Relaxed structures from a DFT study of interstitial Co in HfSiO4 (I41/amd)

They can include metastable forms and reference structures, such as a clean host or a free molecule. Learned potentials proposed many of the starting structures, and made any amorphous part.

A periodic cell (CoHf16O64Si16, charge -3), relaxed in DD-RSH-CAM with forces of up to 0.12 eV/Å left:
97
Lattice="6.5812 -6.5812 5.9708 6.5812 6.5812 5.9708 -6.5812 -6.5812 5.9708" pbc="T T T"
Co 1.555 -0.098 2.397
O 1.333 -1.992 2.558
O -1.176 -1.644 2.625
Si 0.119 -1.286 3.632
Hf 2.999 1.56 3.652
O 3.352 -2.906 4.156
O 3.459 -0.496 4.15
O 0.077 -2.671 4.746
O -0.211 -0.359 4.988
Hf -0.026 -4.786 5.171
Si 3.348 -1.682 5.211
O -4.514 -5.003 5.588
O -2.119 -4.914 5.62
O 2.033 -4.939 5.627
O 4.411 -4.91 5.578
O 2.055 1.538 5.685
O 4.496 1.597 5.668
O 4.524 -1.711 6.322
O 2.126 -1.635 6.271
Si -3.347 -5.008 6.697
Si 3.253 -4.956 6.69
Hf 6.595 -1.722 6.748
Hf -0.012 -1.604 6.652
Si 3.292 1.599 6.709
Hf 6.577 4.967 6.682
O 6.241 -6.134 6.916
O -0.032 -6.117 7.121
O 6.632 -3.778 7.149
O -0.03 -3.712 7.091
O 6.523 2.819 7.058
O 6.567 0.405 7.156
O -3.191 -6.306 7.654
O 3.263 -6.17 7.754
O -3.335 -3.805 7.771
O 3.274 -3.754 7.761
O 3.307 0.414 7.813
O 3.271 2.823 7.772
Hf -3.207 -8.363 8.183
Hf 3.358 -8.255 8.192
Si -0.041 -4.913 8.197
Hf 3.296 -1.673 8.188
Si 6.562 1.659 8.168
Si 6.8 -5.048 8.297
O -1.132 -8.269 8.617
O 1.262 -8.222 8.64
O -1.213 -1.673 8.599
O 1.223 -1.679 8.592
O 5.375 -1.64 8.631
O 7.779 -1.615 8.656
O 1.198 -4.926 9.238
O 7.776 1.686 9.24
O 5.377 -4.965 9.267
O -1.239 -4.93 9.265
O 5.365 1.707 9.264
O 7.62 -4.235 9.601
Si 0.053 -8.24 9.71
Hf 3.343 -4.967 9.661
Si 0.007 -1.673 9.653
Si 6.561 -1.579 9.727
Hf 3.27 1.624 9.695
Hf 9.851 1.613 9.686
O 3.289 -9.456 10.102
O 3.314 -7.05 10.121
O 3.316 -2.882 10.072
O 9.871 -2.863 10.086
O 3.332 -0.471 10.107
O 9.873 -0.456 10.117
O -0.013 -2.867 10.731
O 0.02 -0.452 10.685
O 6.585 -0.316 10.735
O 0.016 -9.444 10.784
O 0.023 -7.038 10.777
O 6.4 -2.672 10.902
Hf -0.068 -4.949 11.149
Hf -0.058 -11.548 11.236
Si 3.293 -8.264 11.187
Hf 6.532 -4.836 11.215
Si 3.306 -1.692 11.164
Si 9.859 -1.683 11.17
O 2.047 -4.985 11.595
O 4.448 -4.941 11.597
O 2.07 -1.725 12.166
O 8.652 -1.663 12.242
O 11.057 -1.706 12.244
O 2.08 -8.27 12.258
O 4.463 -8.311 12.288
O 4.488 -1.71 12.265
Si 3.247 -5.014 12.661
Hf 6.581 -1.581 12.697
O 6.57 -3.713 13.12
O 6.561 -6.143 13.187
O 3.266 -6.218 13.736
O 3.323 -3.832 13.748
Hf 3.287 -8.301 14.183
Si 6.574 -4.918 14.202
O 7.796 -4.906 15.241
O 5.36 -4.922 15.264

A periodic cell (CoHf16O64Si16, charge -3), relaxed in DD-RSH-CAM with forces of up to 0.14 eV/Å left:
97
Lattice="6.5812 -6.5812 5.9708 6.5812 6.5812 5.9708 -6.5812 -6.5812 5.9708" pbc="T T T"
Co 1.509 -0.062 2.34
O 1.152 -2.028 2.441
O -1.229 -1.623 2.638
Si 0.087 -1.371 3.638
Hf 3.087 1.559 3.667
O 3.297 -2.88 4.165
O 3.619 -0.469 4.212
O 0.078 -2.706 4.74
O -0.219 -0.384 4.972
Hf -0.007 -4.814 5.163
Si 3.361 -1.662 5.229
O -4.482 -4.983 5.597
O -2.086 -4.868 5.585
O 2.06 -4.938 5.623
O 4.45 -4.925 5.608
O 2.061 1.53 5.686
O 4.501 1.62 5.672
O 2.127 -1.598 6.271
O 4.523 -1.753 6.35
Hf -0.012 -1.609 6.646
Hf 6.541 4.877 6.639
Si -3.286 -4.962 6.679
Si 3.268 -4.951 6.699
Si 3.293 1.604 6.711
Hf 6.593 -1.728 6.75
O 6.41 -6.209 6.927
O 6.497 2.765 7.03
O -0.018 -6.115 7.107
O 6.609 -3.795 7.15
O -0.011 -3.718 7.087
O 6.571 0.374 7.152
O -3.111 -6.24 7.628
O 3.272 -6.163 7.762
O -3.312 -3.771 7.763
O 3.261 -3.752 7.772
O 3.317 0.416 7.809
O 3.26 2.823 7.777
Hf -3.23 -8.311 8.234
Hf 3.332 -8.245 8.194
Si -0.026 -4.917 8.188
Hf 3.298 -1.672 8.199
Si 6.564 1.627 8.162
Si 6.767 -4.974 8.35
O -1.127 -8.271 8.617
O 1.255 -8.224 8.646
O -1.215 -1.686 8.58
O 1.221 -1.69 8.589
O 5.375 -1.66 8.639
O 7.773 -1.624 8.658
O 1.201 -4.939 9.241
O 5.37 1.69 9.249
O 7.773 1.66 9.239
O -1.221 -4.931 9.261
O 5.359 -4.933 9.28
O 7.638 -4.215 9.601
Si -0.002 -1.685 9.636
Si 0.048 -8.254 9.715
Hf 3.323 -4.955 9.681
Si 6.558 -1.599 9.735
Hf 3.283 1.636 9.687
Hf 9.858 1.626 9.683
O 3.28 -9.444 10.101
O 3.288 -7.035 10.131
O 3.3 -2.867 10.087
O 9.868 -2.846 10.087
O 3.334 -0.457 10.104
O 9.866 -0.44 10.118
O -0.024 -2.884 10.714
O -0.013 -0.458 10.653
O 6.58 -0.332 10.737
O 0.017 -9.459 10.789
O 0.029 -7.056 10.787
O 6.386 -2.689 10.911
Hf -0.063 -4.979 11.144
Hf -0.026 -11.574 11.233
Si 3.285 -8.253 11.188
Hf 6.547 -4.851 11.225
Si 3.292 -1.669 11.175
Si 9.836 -1.669 11.168
O 2.049 -4.979 11.593
O 4.451 -4.923 11.612
O 2.036 -1.674 12.149
O 8.633 -1.651 12.241
O 11.033 -1.704 12.242
O 2.076 -8.272 12.263
O 4.462 -8.299 12.279
O 4.469 -1.688 12.274
Si 3.244 -4.992 12.672
Hf 6.554 -1.596 12.704
O 6.588 -3.724 13.124
O 6.567 -6.149 13.184
O 3.27 -6.208 13.736
O 3.267 -3.821 13.767
Hf 3.283 -8.289 14.182
Si 6.574 -4.926 14.205
O 5.356 -4.917 15.259
O 7.791 -4.925 15.256

A periodic cell (CoHf16O64Si16, charge -2, atomic moments summing to 1 μB), relaxed in r2SCAN:
97
Lattice="6.5812 -6.5812 5.9708 6.5812 6.5812 5.9708 -6.5812 -6.5812 5.9708" pbc="T T T"
O 1.325 -2.085 2.66
O -1.209 -1.69 2.688
Co 1.493 -0.102 2.685
Si 0.076 -1.447 3.714
Hf 3.308 1.705 3.793
O 3.351 -2.833 4.125
O 3.293 -0.4 4.163
O 0.031 -2.757 4.821
O -0.187 -0.402 5.001
Hf -0.015 -4.837 5.21
Si 3.315 -1.637 5.221
O 4.392 -4.738 5.532
O -4.525 -4.972 5.647
O -2.093 -4.913 5.661
O 2.024 -4.925 5.651
O 2.094 1.645 5.71
O 4.517 1.656 5.655
O 2.1 -1.629 6.299
O 4.528 -1.643 6.309
Si -3.323 -4.933 6.736
Si 3.273 -4.909 6.697
Hf -0.003 -1.616 6.719
O 5.91 -6.058 6.849
Hf 6.603 -1.709 6.751
Si 3.321 1.651 6.756
Hf 6.646 5.096 6.833
O -0.011 -6.131 7.14
O -0.005 -3.702 7.135
O 6.554 2.854 7.088
O 6.658 -3.796 7.153
O 6.587 0.413 7.161
O -3.243 -6.162 7.813
O 3.285 -6.138 7.77
O -3.302 -3.722 7.821
O 3.296 -3.709 7.791
O 3.336 0.431 7.825
O 3.305 2.867 7.827
Si 6.597 -5.203 8.147
Hf -3.228 -8.315 8.161
Hf 3.353 -8.221 8.216
Si 0.015 -4.917 8.22
Hf 3.31 -1.645 8.204
Si 6.577 1.673 8.196
O -1.164 -8.219 8.625
O 1.261 -8.204 8.643
O 5.39 -1.656 8.63
O -1.192 -1.625 8.649
O 1.257 -1.649 8.616
O 7.825 -1.634 8.653
O -1.198 -4.905 9.301
O 1.25 -4.935 9.274
O 5.389 -4.941 9.293
O 5.369 1.69 9.3
O 7.797 1.67 9.279
O 7.823 -4.713 9.451
Si 0.04 -8.199 9.718
Hf 3.349 -4.939 9.684
Si 0.05 -1.647 9.712
Si 6.598 -1.612 9.721
Hf 3.287 1.653 9.732
Hf 9.856 1.676 9.694
O 3.29 -9.446 10.145
O 3.329 -7.011 10.133
O 3.336 -2.866 10.096
O 9.917 -2.819 10.135
O 3.328 -0.431 10.119
O 9.908 -0.391 10.147
O 0.045 -2.881 10.742
O 0.013 -9.417 10.799
O 0.017 -6.988 10.794
O 6.572 -2.797 10.828
O 0.105 -0.411 10.752
O 6.589 -0.371 10.773
Hf -0.076 -11.502 11.202
Si 3.301 -8.228 11.214
Hf 0.023 -4.899 11.214
Hf 6.601 -4.895 11.2
Si 3.329 -1.659 11.18
Si 9.914 -1.612 11.222
O 2.097 -4.953 11.607
O 4.523 -4.923 11.605
O 2.122 -1.7 12.248
O 4.482 -8.269 12.33
O 2.073 -8.221 12.282
O 4.548 -1.657 12.258
O 11.105 -1.68 12.304
O 8.674 -1.625 12.274
Si 3.313 -4.978 12.675
Hf 6.616 -1.606 12.696
O 6.594 -3.687 13.116
O 6.614 -6.132 13.164
O 3.301 -6.186 13.759
O 3.363 -3.779 13.759
Hf 3.314 -8.232 14.202
Si 6.605 -4.901 14.199
O 5.373 -4.917 15.261
O 7.827 -4.884 15.259
